{"formula": "Cl7V2W", "sg": "C2/m, No. 12", "xc": "r²SCAN+U+rVV10", "volume [Å3/atom]": 22.5}
{"formula": "CoGeNi", "sg": "P6_3/mmc, No. 194", "case": "ISPIN = 1", "xc": "r²SCAN", "density [g cm⁻³]": 9.31, "cohesive energy [eV atom⁻¹]": 4.46, "DOS(E_F) [per eV per atom]": 0.908}
{"formula": "AgCl6CrCs2", "sg": "R-3m, No. 166", "xc": "GGA-PBE", "largest atomic magnetic moment [Bohr magnetons]": 2.73, "net magnetization [T]": 0.12, "E(lowest non-FM order) − E(FM) [meV per magnetic atom]": 0.0}
{"formula": "orthorhombic LiO2", "xc": "r²SCAN", "density [g cm⁻³]": 2.41, "E_compound − E_competing phases [meV per atom]": 40, "cohesive energy [eV atom⁻¹]": 3.41}
{"formula": "HfZrO2S2", "sg": "R-3m", "xc": "r²SCAN+rVV10", "volume [Å3/atom]": 16.6}
{"formula": "CsCd3ScS5", "sg": "R3m", "xc": "r²SCAN", "volume [Å3/atom]": 25.7}
{"formula": "F2OV", "sg": "I4_1, No. 80", "xc": "r²SCAN+U", "largest atomic magnetic moment [Bohr magnetons]": 0.79, "net magnetization [T]": 0.18, "E(lowest non-FM order) − E(FM) [meV per magnetic atom]": 1}
{"formula": "CaLu2Te4", "sg": "C2/m, No. 12", "xc": "r²SCAN+rVV10", "formation energy from the elements [eV atom⁻¹]": -1.64}
{"formula": "AsBr5Ca2Mn2", "sg": "P-3m1, No. 164", "xc": "r²SCAN+U+rVV10", "formation energy from the elements [eV atom⁻¹]": -1.57}
{"formula": "S2Se4Zr3", "sg": "C2/m, No. 12", "xc": "HSE06", "calculated band gap [eV]": 1.34}
{"formula": "KMo3S3", "sg": "P6_3/m, No. 176", "xc": "r²SCAN+rVV10", "formation energy from the elements [eV atom⁻¹]": -0.94}
{"formula": "Ba2BiInSe5", "sg": "Cmc2_1, No. 36", "xc": "r²SCAN+rVV10", "energy cost of selenium loss to the elemental solid [eV per Se atom]": 0.97, "weight loss as selenium in the first decomposition step [%]": 11.9}
{"formula": "FeMoO4", "sg": "I4_1/a, No. 88", "xc": "r²SCAN", "formation energy from the elements [eV atom⁻¹]": -1.82, "experimental value": "FeMoO4 (phase not stated): formation enthalpy = -1075 kJ/mol, or -1.8569 eV/atom (298 K)"}
{"formula": "AlCa2FeO3P", "sg": "P4/nmm, No. 129", "xc": "r²SCAN", "magnetic moment per atom [μB per atom]": 0.00}
{"formula": "Cs2H6PdRh", "sg": "Fm-3m, No. 225", "xc": "r²SCAN", "formation energy from the elements [eV atom⁻¹]": 0.00}
{"formula": "La2Se4Sr", "sg": "I-42d, No. 122", "xc": "r²SCAN", "volume [Å3/atom]": 27.5}
{"formula": "N2NaNb", "sg": "R-3m, No. 166", "xc": "GGA-PBE", "magnetic moment per atom [μB per atom]": 0.00}
{"formula": "alpha-quartz SiO2", "sg": "P3221", "xc": "r²SCAN", "ion-clamped dielectric constant (r²SCAN)": 2.38, "experimental value": "electronic permittivity = 2.4 (α-quartz)"}
{"formula": "B2IrOsTa3", "sg": "Amm2, No. 38", "xc": "GGA-PBE", "density [g cm⁻³]": 16.96, "E_compound − E_competing phases [meV per atom]": 69, "cohesive energy [eV atom⁻¹]": 8.11, "DOS(E_F) [per eV per atom]": 0.52}
{"formula": "Cd4La3Mg4", "sg": "R-3m, No. 166", "xc": "r²SCAN", "bulk modulus B [GPa]": 41}
{"formula": "CuKSe", "sg": "P6_3/mmc, No. 194", "xc": "r²SCANh", "volume [Å3/atom]": 24.1, "experimental value": "volume = 24.06 Å³/atom (diffraction)"}
{"formula": "BiClO2Sr", "sg": "Cmcm, No. 63", "xc": "HSE06+D3", "calculated band gap [eV]": 4.58, "experimental value": "band gap = 3.5 eV (powder)"}
{"formula": "Cl2Mg", "sg": "Pbcn, No. 60", "xc": "vdW-DF-cx", "calculated band gap [eV]": 4.83, "experimental value": "Cl2Mg (R-3m): band gap = 9.2 eV"}
{"formula": "CuNiO2", "sg": "C2/m, No. 12", "xc": "r²SCAN", "density [g cm⁻³]": 6.72, "E_compound − E_competing phases [meV per atom]": 21, "cohesive energy [eV atom⁻¹]": 4.51}
{"formula": "LuBiO2Se", "sg": "P21/m", "xc": "r²SCAN+D4", "magnetic moment per atom [μB per atom]": 0.00}
{"formula": "BaGa2Se6Sn", "sg": "P1, No. 1", "xc": "HSE06", "calculated band gap [eV]": 2.17, "experimental value": "BaGa2Se6Sn (trigonal, R3): band gap = 1.95 eV"}
{"formula": "GeLaSc", "sg": "I4/mmm, No. 139", "xc": "r²SCAN", "formation energy from the elements [eV atom⁻¹]": -0.83}
{"formula": "K2LiFe3Se4", "sg": "P2", "xc": "r²SCAN", "largest atomic magnetic moment [Bohr magnetons]": 3.23, "net magnetization [T]": 0.00, "E(lowest non-FM order) − E(FM) [meV per magnetic atom]": -30}
{"formula": "CuS2Sc", "sg": "P3m1, No. 156", "xc": "r²SCAN+rVV10", "formation energy from the elements [eV atom⁻¹]": -1.50}
{"formula": "Cs3HO8Se2 phase III", "xc": "r²SCAN+rVV10", "formation energy from the elements [eV atom⁻¹]": -1.44}
{"formula": "CrPt2W", "sg": "Pmm2, No. 25", "xc": "r²SCAN", "volume [Å3/atom]": 14.9}
{"formula": "B2N4SiSr", "sg": "P31c, No. 159", "xc": "a learned potential, on a structure that the potential relaxed and DFT didn't", "equilibrium volume V_0 from ML force field relaxation only (no DFT relaxation) [Å3/atom]": 10.12, "MLIP formation energy (MLIP-relaxed structure, no DFT relaxation) [eV atom⁻¹]": -1.274, "ΔE_MLIP vs. competing phases (MLIP-relaxed, not DFT-relaxed) [meV per atom]": 64}